First-principles data

Compound  Symmetry  Case  Method  Remark  B_0 [GPa]  experiment
spinel Ge3N4  -  -  r²SCAN  -  247  bulk modulus = 254 GPa (room-temperature compression curve)
chalcopyrite ZnGeP2  -  -  rVV10  -  73  bulk modulus = 79 GPa (energy-dispersive x-ray diffraction in a diamond anvil cell)
PrAlO3  R-3c  -  HSEsol  -  215  -
CeAl2  Fd-3m  -  rVV10  -  70  bulk modulus = 69 GPa
D88 Ti5Si3  -  -  r²SCAN  -  147  bulk modulus = 140 GPa (single crystal, Hill average of elastic constants measured by resonance)
Sr(NO3)2  Pa-3  -  MS2  -  35  bulk modulus = 33.66 GPa (293 K, from ultrasonic elastic constants)
zinc-blende BAs  -  -  vdW-DF-cx  -  136  bulk modulus = 148 GPa (cubic)
akermanite MgCa2Si2O7  -  with r2SCAN cell and atomic positions  AFQMC, under hydrostatic pressure  in a supercell of 24 atoms, carried to the infinite crystal by the RPA  92  bulk modulus = 93.5 GPa (powder, synchrotron X-ray diffraction)
rhombohedral B4C  -  -  HSEsol  -  244  bulk modulus = 253.7 GPa (298 K)
L12 Al3Sc  -  -  optB88-vdW  -  84  bulk modulus = 91.5 GPa (L12 ordered cubic, 298 K)
YAB (YAl3(BO3)4)  R32  -  r2SCAN+D3, Reuss's bound, as under hydrostatic pressure  -  200  -
rock-salt CsF  -  -  r²SCAN  -  26  bulk modulus = 23.5 GPa (rock-salt)